orthorhombic OsB₂ | WC | calculated band gap 0.0 eV; vs measured: band gap 0 eV (orthorhombic, metallic, no gap)